Calculated properties

Within HSE06, an ultrathin sheet of ordered PbS0.5Se0.5 (+0.5% biaxial strain in its plane) (remark: doubtful) is found to have an electron affinity (EA) of 2.8 eV.
W2MoS9 (space group P-3m1) was studied in PET-MAD-S 1.6 (machine-learned potential), where its softest optical mode frequency at q = 0 (negative if unstable) equals -44.82 cm⁻¹.
Within LDA, an ultrathin sheet of GeSe (on the lattice of GeTe) is found to have an effective mass of electrons of 0.14 m_0.
Within GGA-PBEsol, Nb2Ge3C5 (space group R3m, no. 160) (on the lattice of Nb2Si3C5) is found to have a density of electronic states g(E) within roughly 0.2 eV on either side of the Fermi level of 0.358 states/eV per atom.
AlBiFe2O6 (space group C2/m, no. 12) (on the lattice of ScBiFe2O6) was studied in GGA-PBEsol, where its density of electronic states g(E) within roughly 0.2 eV on either side of the Fermi level equals 0.508 states/eV per atom, its electron spin polarization in an energy window around E_F equals -33.23 % and its largest atomic spin magnetic moment equals 1.352 Bohr magnetons.
AlN was studied in PET-MAD-S 1.6 (machine-learned potential), where its B_0 equals 193 GPa. As measured, it has a bulk modulus of 205 GPa.
AuIn2 (space group Fm-3m) was studied in GGA-PBE, where its elastic stiffness coefficient c44 equals 17.13 GPa, its isotropic Poisson ratio (VRH) equals 0.361, its isotropic aggregate V_P equals 2.847 km s⁻¹, its aggregate shear-wave velocity V_S equals 1.327 km s⁻¹ and its Debye characteristic temperature from elastic data equals 152.3 K. Experiment gives it a Debye temperature of 187 K (CaF2 type, calorimetric, from 1.4-4.2 K heat capacity, low-temperature calorimetry).
HgSnGeO (space group R3m, no. 160) was studied in GGA-PBE, where its density of electronic states g(E) within roughly 0.2 eV on either side of the Fermi level equals 0.167 states/eV per atom and its mean Fermi speed equals 4.025 10⁵ m/s.
Within GGA-PBEsol, InPbSi (space group P6_3/mmc, no. 194) is found to have a heat of formation of 0.3 eV atom⁻¹.
SnSe2 (space group Ibam, no. 72) (+1.5% uniaxial strain along [100], other dimensions held) was studied in PBE+D3(BJ), where its theoretical E_g equals 1.0 eV. When unstrained SnSe2 (1T layered hexagonal (trigonal), P-3m1) is measured, the band gap is 1.0 eV (optical absorption).
Mg3Zn4O7 (space group Cm, no. 8) (Cm order with 43% unlike pairs) was studied in MACE-MPA-0 (machine-learned potential), where its volume per atom equals 12 Å³ per atom.
TiSiC2 (space group P3m1) (+3% biaxial strain in the (0001) plane) was studied in PBEsol0, where its theoretical E_g^dir equals 2.311 eV.
ordered NiGe0.25Si0.75 (space group R3, no. 146) was studied in MACE-MPA-0 (machine-learned potential), where its B_0 equals 174 GPa.
Within GGA-PBEsol, Ga7N4P3 (space group R3m) (+3% uniaxial strain along [0001], other dimensions held) is found to have a total energy per atom referenced to zero strain of 9.920 meV/atom and a uniaxial stress (tension positive) of 7.069 GPa.
CdSiO2 (space group P-6m2, no. 187) was studied in rev-vdW-DF2, where its D_calc equals 5.531 g cm⁻³, its avg. NN distance r_NN equals 1.886 angstrom, its lattice constant a equals 3.275 angstrom, its c lattice constant equals 11.15 angstrom and its mean first-shell distance at the O site equals 1.837 angstrom.
Within PBE0, In5AlP2As4 (space group Pm, no. 6) (-0.8% biaxial strain in the (001) plane) is found to have a theoretical E_g^dir of 1.525 eV.
An ultrathin sheet of ordered In0.5Ga0.5S (+1% uniaxial strain along a shortest lattice vector) was studied in GGA-PBE, where its electron affinity (EA) equals 4.5 eV.
FeMn3O7 (space group R-3, no. 148) was studied in PBE+U, where its largest atomic spin magnetic moment equals 4.160 Bohr magnetons.
HfTa2C2Si (space group P3m1, no. 156) (+1.5% shear strain between [0001] and [1-100]) was studied in GGA-PBE, where its density of electronic states g(E) within roughly 0.2 eV on either side of the Fermi level equals 0.413 states/eV per atom, its total energy per atom referenced to zero strain equals 0.427 meV/atom and its shear stress σ_s equals 0.926 GPa.
B4N3As (space group P-6m2, no. 187) was studied in HSE06@PBE, where its theoretical E_g^dir equals 0.400 eV.
Within revPBE+D3(BJ), CdSe (space group P6_3/mmc, no. 194) is found to have a B_0 of 69 GPa. As measured, CdSe (P63mc) has a bulk modulus of 53 GPa.
TlCu2Br3 (space group Cmcm, no. 63) was studied in r²SCAN (remark: doubtful), where its b-axis length equals 12.77 angstrom.
GaAs was studied in GGA-PBE, where its D_calc equals 5.005 g cm⁻³, its avg. NN distance r_NN equals 2.498 angstrom, its lattice constant a equals 5.769 angstrom and its shortest Ga–X distance (X any atom) equals 2.498 angstrom. Experimentally, GaAs (F-43m) has a density of 5.32 g/cm³ (cubic, 298 K) and a = 5.653 Å (cubic zinc blende, XRD peak at bulk reference position).
Within HSE06@PBE, Ca2ZnO3 (space group Immm, no. 71) (+2.4% biaxial strain in the (001) plane) is found to have a theoretical E_g^dir of 4.012 eV.
Within r²SCAN+rVV10, MgVPCl (space group P4/mmm, no. 123) (-2.25% biaxial strain in the (001) plane) is found to have a largest atomic spin magnetic moment of 2.557 Bohr magnetons.
Within GGA-PBEsol, PbTeO3 (space group P21/m) (-2% uniaxial strain along [010]) is found to have a directional harmonic mean hole mass ⟨1/m_h*⟩⁻¹ of 1.096 m_0.
Si was studied in B3PW91, where its theoretical E_g^dir equals 3.836 eV. Measurements on Si (Fd-3m) find a smallest direct gap of 3.4 eV (diamond, approximate).
Within GGA-PBEsol, an ultrathin sheet of HfNbS4 (+2.4% uniaxial strain along a shortest lattice vector) is found to have a lattice constant a of 3.518 angstrom, a b-axis length of 5.960 angstrom, an avg. NN distance r_NN of 2.481 angstrom, a thickness between the outermost atoms of 2.987 angstrom, a minimum first-shell distance around S of 2.465 angstrom and a distance from sulfur to the furthest atom in its first coordination sphere of 2.522 angstrom.
ScAlO3 (space group R-3c) was studied in GGA-PBEsol, where its heat of formation equals -3.3 eV atom⁻¹.
Within PBE+D3(BJ), SnGeSi2O8 (space group Cmmm) is found to have a theoretical E_g of 2.5 eV.
ordered PtSi0.25Ge0.75 (space group R3, no. 146) was studied in GGA-PBE, where its D_calc equals 13.04 g cm⁻³, its avg. NN distance r_NN equals 2.534 angstrom, its lattice constant a equals 7.240 angstrom, its c lattice constant equals 8.634 angstrom and its ⟨d⟩ from the Pt site to its 13 NNs equals 2.999 angstrom.
Within GGA-PBEsol, 27R-SiC (+1% biaxial strain in the (0001) plane, other dimensions held) is found to have a directional harmonic mean hole mass ⟨1/m_h*⟩⁻¹ of 0.615 m_0, a total energy per atom referenced to zero strain of 3.792 meV/atom and a half-trace of the in-plane stress tensor (compression negative) of 5.828 GPa. When unstrained SiC (6H, P63mc) is measured, the hole mass is 1 m_e.